In experiments on InP (F-43m), the volume is 25.41 Å³/atom (diffraction). With GFN1-xTB (tight binding), we obtain for zinc-blende InP (F-43m) an average volume per atom of 26.7 Å³/atom.